Calculated properties

With DFT-PBE, we obtain for rhombohedral MgSi₂ (R-3m) a volume of 19.9 Å³ per atom.

Calculations on SnSi5Ge6 (Pm) with PET-MAD-S 1.6 (machine-learned potential) yield a volume of 22.5 Å³ per atom.

Calculations on orthorhombic PtSi (Pnma) with SevenNet-l3i5 (machine-learned potential) yield a volume of 15.4 Å³ per atom. Experiment gives it a volume of 14.79 Å³/atom (diffraction).

With DFT-PBE, we obtain for tetragonal InSn (P4/mmm) a volume of 27.8 Å³ per atom.

Calculations on tetragonal CsK₂TeH (P4/mmm) with DFT-PBEsol yield a volume of 33.2 Å³ per atom.

With DFT-PBE, we obtain for K2Pt4Se3S3 (Cm) a volume of 25.3 Å³ per atom.

Calculations on monoclinic Y₂Lu₂SO₅ (C2) with DFT-r2SCAN yield a volume of 15.8 Å³ per atom.

Calculations on orthorhombic PtPdGeSi (Pmn2₁) with MACE-MPA-0 (machine-learned potential) yield a volume of 15.8 Å³ per atom.

With PBE+D4, we obtain for SbGaSe2Te (R3m) a volume of 25.1 Å³ per atom.

Calculations on orthorhombic ordered Cd₀.₂₅Hg₀.₇₅S₀.₅Te₀.₅ (Cmm2) with DFT (LDA) yield a volume of 29.0 Å³ per atom.

With DFT-r2SCAN, we obtain for 3C-AlN a volume of 10.4 Å³ per atom. Experiment gives AlN (P63mc) a volume of 10.43 Å³/atom (diffraction).

Calculations on TaNbAsP (Pc) with SevenNet-l3i5 (machine-learned potential) yield a volume of 16.9 Å³ per atom.